Computed values

1. rhombohedral Zn2Ga3AlO8 (R-3m), ε_biax = +1.5% in the (0001) plane, all other strains zero: DFT (PBEsol) calculated band-gap energy 2.6 eV
2. TiFe (Pm-3m): SevenNet-0 (machine-learned potential) cell volume per atom 13 Å³/atom; vs lab value: volume 13.18 Å³/atom (diffraction)